Calculated properties

Q: What does r2SCAN+U give for Tl2HgNpBr8 [P2/m]?
A: The average volume per atom is 39 Å³/atom.

Q: What does r2SCAN give for Fe25 La2 P12 [Pbam]?
A: The average volume per atom is 13 Å³/atom.
Experiment gives it a volume of 12.48 Å³/atom (diffraction).

Task: estimate the r2SCAN result for cubic Laves phase yttrium dialuminide.
Answer: average volume per atom 20 Å³/atom

Task: estimate the r2SCAN+rVV10 result for Ag2 Br6 Na1 Y1 [R3].
Answer: average volume per atom 29 Å³/atom

Q: What does r2SCAN give for Cu1 Ga1 Y2 [P4/mmm]?
A: The average volume per atom is 22 Å³/atom.

Q: What does r2SCAN give for Ga3 Ge2 Ir1 Y3 [P-62m]?
A: The average volume per atom is 20 Å³/atom.

Q: What does r2SCAN give for In1 Mg8 Ni2 [C2/m]?
A: The average volume per atom is 19 Å³/atom.

Q: What does r2SCAN+U give for Np1 O6 U2 [P-3m1]?
A: The average volume per atom is 14 Å³/atom.